jalpaite (CuAg3S2) was studied in revPBE, where its a-axis lattice constant equals 9.320 Å and its unit cell dimension c equals 11.453 Å. In experiments on CuAg3S2 (I41/amd), a = 8.648 Å (jalpaite, tetragonal I4_1/amd).
Bi3TeO9B (P63) was studied in r²SCAN+D3, where its a-axis lattice constant equals 8.757 Å and its unit cell dimension c equals 5.833 Å. Experiment gives Bi3TeO9B (P63) a = 8.751, c = 5.898 Å (293 K, diffraction).
Within PBE, WCl4 (C2/m) is found to have an a-axis lattice constant of 13.481 Å, a b-axis length of 6.505 Å, a unit cell dimension c of 8.810 Å and a lattice angle β of 130.36 deg. Experiment gives WCl4 (C2/m) a = 11.782, b = 6.475, c = 8.062 Å (single crystal, single-crystal X-ray diffraction, on the paper's own axes).
SnNiCu2 (Fm-3m) was studied in LDA, where its a-axis lattice constant equals 5.906 Å. As measured, it has a = 5.958 Å (Cu2MnAl type).
Within PBE+D3, In4Te3 (Pnnm) is found to have an a-axis lattice constant of 12.773 Å, a b-axis length of 15.497 Å and a unit cell dimension c of 4.478 Å. In experiments on it, a = 12.756, b = 15.63, c = 4.441 Å (diffraction, on the paper's own axes).
Cs5P5Se12 (P-4) was studied in BEEF-vdW, where its a-axis lattice constant equals 14.367 Å and its unit cell dimension c equals 7.847 Å. As measured, it has a = 13.968, c = 7.546 Å (292 K, diffraction).
Within SCAN, gamma-CuTi-type AgZr is found to have an a-axis lattice constant of 3.481 Å and a unit cell dimension c of 6.547 Å. When AgZr (P4/nmm) is measured, a = 3.471, c = 6.603 Å (B11).
Within revTPSS, hübnerite (manganese tungsten oxide) is found to have an a-axis lattice constant of 4.765 Å, a b-axis length of 5.736 Å, a unit cell dimension c of 4.990 Å and a lattice angle β of 91.15 deg. Experiment gives MnWO4 (P2/c) a = 4.83, b = 5.76, c = 4.994 Å (X-ray diffraction, on the paper's own axes).
Within SCAN, BiCsGeS4 (P21/c) is found to have an a-axis lattice constant of 6.631 Å, a b-axis length of 6.949 Å, a unit cell dimension c of 19.260 Å and a lattice angle β of 111.92 deg.
Cs2Sb (Pnma) was studied in vdW-DF2, where its a-axis lattice constant equals 16.939 Å, its b-axis length equals 6.588 Å and its unit cell dimension c equals 11.575 Å. Measurements on it find a = 15.985, b = 6.319, c = 10.995 Å (diffraction, on the paper's own axes).
Within optB86b-vdW, ytterbium dichloride (Pbca) is found to have an a-axis lattice constant of 6.604 Å, a b-axis length of 12.831 Å and a unit cell dimension c of 6.894 Å. In the lab, YbCl2 (Pbca) shows a = 6.7, b = 13.18, c = 6.96 Å (diffraction, on the paper's own axes).
Within RPBE, 6H-perovskite MgBa3Sb2O9 is found to have an a-axis lattice constant of 5.985 Å and a unit cell dimension c of 14.810 Å. Measurements on it find a = 5.844, c = 14.409 Å (diffraction).
Within PBE+D3, IrGe (Pnma) is found to have an a-axis lattice constant of 5.585 Å, a b-axis length of 3.537 Å and a unit cell dimension c of 6.282 Å. Measurements on it find a = 5.6, b = 3.494, c = 6.287 Å (295 K, powder X-ray diffraction, on the paper's own axes).
β-germanium(II) telluride was studied in r²SCAN+D3, where its a-axis lattice constant equals 5.938 Å. In experiments on it, a = 5.996 Å (rock salt).
Within vdW-DF2, lanthanum calcium oxoborate (Cm) is found to have an a-axis lattice constant of 8.279 Å, a b-axis length of 16.401 Å, a unit cell dimension c of 3.678 Å and a lattice angle β of 101.28 deg. Experimentally, Ca4LaO(BO3)3 (Cm) has a = 8.168, b = 16.081, c = 3.63 Å (X-ray diffraction, on the paper's own axes).
tetragonal BiOCl (P4/nmm) was studied in PBE+D3, where its a-axis lattice constant equals 3.906 Å and its unit cell dimension c equals 7.348 Å. When it is measured, a = 3.883, c = 7.347 Å (tetragonal).
Within r2SCAN, orthorhombic aluminium tungstate is found to have an a-axis lattice constant of 12.607 Å, a b-axis length of 9.075 Å and a unit cell dimension c of 9.159 Å.
Within BEEF-vdW, PrNi (Cmcm) is found to have an a-axis lattice constant of 3.879 Å, a b-axis length of 10.726 Å and a unit cell dimension c of 4.407 Å. In experiments on it, a = 3.831, b = 10.543, c = 4.369 Å (diffraction, on the paper's own axes).
La4FeSb2Se10 (Pbcm) was studied in PBEsol, where its a-axis lattice constant equals 15.495 Å, its b-axis length equals 7.815 Å and its unit cell dimension c equals 13.575 Å. Experimentally, it has a = 15.596, b = 7.869, c = 13.96 Å (293 K, diffraction, on the paper's own axes).
Within PBE, ZnNa2Ge2S6 (Cc) (remark: it relaxed far from the starting structure) is found to have an a-axis lattice constant of 7.461 Å, a b-axis length of 12.584 Å, a unit cell dimension c of 11.817 Å and a lattice angle β of 103.22 deg.
Within r2SCAN, rutile-type iridium(IV) oxide is found to have an a-axis lattice constant of 4.487 Å and a unit cell dimension c of 3.162 Å. Experiment gives it a = 4.49, c = 3.14 Å (rutile).
Within PBE, Ru2TiGe (Fm-3m) is found to have an a-axis lattice constant of 6.082 Å. In experiments on it, a = 6.034 Å (polycrystal, 300 K, powder X-ray diffraction).
Within HSE06, V6BaO11 (P63/mmc) is found to have an a-axis lattice constant of 5.825 Å and a unit cell dimension c of 13.300 Å.
Hg3Cs2S4 (Ibam) was studied in revTPSS, where its a-axis lattice constant equals 6.283 Å, its b-axis length equals 11.760 Å and its unit cell dimension c equals 14.567 Å. In experiments on it, a = 6.278, b = 11.601, c = 14.431 Å (293 K, diffraction, on the paper's own axes).